First-principles data

DFT-PBE gives B1 Ni2 P1 Ta2 (Pmn21) (ISPIN = 1) a ρ of 11.97 g/cm^3, a cohesive energy of 6.61 eV per atom and a density of states at the Fermi energy of 0.53 per eV per atom.
r2SCAN+U predicts that Fe3 O8 W3 (C2) has a mean atomic volume of 11.6 Å3/atom.
r2SCAN+U predicts that RbCr2F6 (P4mm) has an E_form of -2.94 eV per atom.
DFT (r2SCAN) predicts that Cr2 F6 Li1 (Pc) has an E_form of -3.00 eV per atom.
r2SCAN+rVV10 predicts that Au1 Br4 Co1 Se2 (Cc) has an E_form of -0.25 eV per atom.
r2SCAN+U gives CuNi3MnO5 (Cm) a mean atomic volume of 9.7 Å3/atom.
DFT (r2SCAN) predicts that Ga2 Gd1 (I41/amd) has a ρ of 7.72 g/cm^3, a formation energy with respect to competing phases of 14 meV per atom, a cohesive energy of 3.96 eV per atom and a density of states at the Fermi energy of 0.51 per eV per atom.
DFT-PBE predicts that DyPdAl (P-62m) (remark: 4f levels left out) has a theoretical band gap of 0.00 eV.
DFT (r2SCAN) predicts that Cr1 Mg2 N3 (Cmc21) has an E_form of -0.85 eV per atom.
HSEsol gives Br1 I2 Zr1 (Amm2) a theoretical minimum direct energy gap of 0.95 eV, a ρ of 4.65 g/cm^3 and a formation energy with respect to competing phases of 6 meV per atom.
DFT (r2SCAN) gives Cu2 Eu3 P3 (R-3m) a magnetic moment of 2.51 μB/atom.
HSEsol predicts that Al1 Ga1 Mg1 S4 (P4122) has an E_form of -1.20 eV per atom.
DFT (r2SCAN) gives a (101)-oriented Cu1 Ge2 P3 surface (Cc) a γ_surf of 0.89 J/m².
DFT-PBE gives C1 N2 O2 Y2 (P63/mmc) an E_form of -2.17 eV per atom.
DFT-PBEsol gives Co3 H1 Zn1 (P3m1) (remark: the magnetic order is undecided) a magnetic moment of 0.80 μB/atom.
r2SCANh predicts that Ce1 Cr1 O6 Os1 (P312) has an E_form of -2.34 eV per atom.
r2SCAN+rVV10 predicts that RhTe4 (P21/c) has a dissimilarity of the filled rhodium d states to those of copper of 0.26 eV.
DFT-PBE predicts that LiBaF3 (Pm-3m) has a theoretical band gap of 6.67 eV. In experiments on it, the optical gap is 10.08 eV (single crystal, VUV absorption edge).
r2SCAN+rVV10 predicts that Pt2 Se1 Te2 (R-3m) has a ρ of 10.55 g/cm^3, a formation energy with respect to competing phases of 23 meV per atom, a cohesive energy of 4.39 eV per atom and a density of states at the Fermi energy of 0.27 per eV per atom.
DFT (r2SCAN) predicts that YPt2Pb (P63/mmc) has a ρ of 13.53 g/cm^3, a formation energy with respect to competing phases of 54 meV per atom, a cohesive energy of 5.44 eV per atom and a density of states at the Fermi energy of 0.48 per eV per atom.
DFT-PBE predicts that BiAsO4 (P3121) has a ρ of 5.51 g/cm^3, a formation energy with respect to competing phases of -121 meV per atom and a cohesive energy of 4.29 eV per atom. Experiment gives BiAsO4 (phase not stated) a density of 7.14 g/cm³.
DFT (r2SCAN) gives Hg3 Rb2 S4 (Ibam) a mean atomic volume of 28.2 Å3/atom.
DFT-PBE predicts that Y4Ir3 (I-43d) has a ρ of 9.74 g/cm^3, a formation energy with respect to competing phases of 67 meV per atom, a cohesive energy of 6.25 eV per atom and a density of states at the Fermi energy of 0.48 per eV per atom.
hybrid DFT (HSE06) gives C1 Cl3 N1 Si1 (R3m) a theoretical minimum direct energy gap of 7.05 eV.